Calculated properties

HISS run on ZrCoSi in Pnma, +3% biaxial strain in the (100) plane finished: volume = 15.0 Å³ per atom
GGA-PBEsol run on FeMoCo₁₆ in #12 finished: volume = 10.6 Å³ per atom
HSE06 run on Zn₇Al₃ in #12 finished: volume = 15.7 Å³ per atom
MACE-MPA-0 (machine-learned potential) run on Sr₂Ni₄GeP₃ in #38 finished: volume = 16.5 Å³ per atom
SevenNet-0 (machine-learned potential) run on fct CoPt finished: volume = 13.6 Å³ per atom [measured: volume = 13.34 Å³/atom (diffraction)]
GGA-PBEsol run on YAgAl in P-6m2 finished: volume = 20.9 Å³ per atom
MACE-MPA-0 (machine-learned potential) run on La₃Al₄Ge₂ in #12 finished: volume = 24.2 Å³ per atom
r²SCAN run on TaNb₆WC₄ in #156 finished: volume = 13.9 Å³ per atom
optB88-vdW run on cubic calcium ruthenium trioxide (remark: doubtful) finished: volume = 11.9 Å³ per atom [measured: CaRuO3 (Pnma): volume = 11.29 Å³/atom (diffraction)]
MACE-MPA-0 (machine-learned potential) run on Ag₂PbSe₃ in #36 finished: volume = 29.6 Å³ per atom
PET-OMat-S (machine-learned potential) run on IrCuZnGa in #119 finished: volume = 13.8 Å³ per atom
rVV10 run on C₄Te₆ in #14 finished: volume = 27.4 Å³ per atom
r²SCAN run on VNi₂Si₃ in #122 finished: volume = 13.3 Å³ per atom
GGA-PBEsol run on Sc₃Ni₂Hg in #123 finished: volume = 17.1 Å³ per atom
Stillinger-Weber (force field) run on CdHgSSe in #46, (001) in-plane biaxial strain of +3% finished: volume = 27.2 Å³ per atom
HSE06 run on D019 WCo3 in P63/mmc (remark: doubtful) finished: volume = 11.5 Å³ per atom [measured: volume = 11.69 Å³/atom (diffraction)]
r²SCAN run on V₄W₅ in #12 finished: volume = 14.7 Å³ per atom
r²SCAN run on LuTi₃N₄ in #194 finished: volume = 10.3 Å³ per atom
rVV10 run on AgSb₂Br₁₂ in #2, (001) in-plane biaxial strain of -1.2% finished: volume = 30.4 Å³ per atom
PET-OMAD-S (machine-learned potential) run on TaNbRh₆ in #123 finished: volume = 14.2 Å³ per atom
SevenNet-0+D3(BJ) (machine-learned potential) run on tetragonal CHN finished: volume = 14.4 Å³ per atom
GFN1-xTB (tight binding) run on Ru (ruthenium metal), uniaxial strain ∥ [112̄0]: +1.5% finished: volume = 14.2 Å³ per atom [measured: unstrained Ru (P63/mmc): volume = 13.55 Å³/atom (diffraction)]
GGA-PBEsol run on Sr2ZrPdO6 in Fm-3m finished: volume = 12.8 Å³ per atom
GGA-PBEsol run on Ni₅Sn₂ in #123 finished: volume = 13.8 Å³ per atom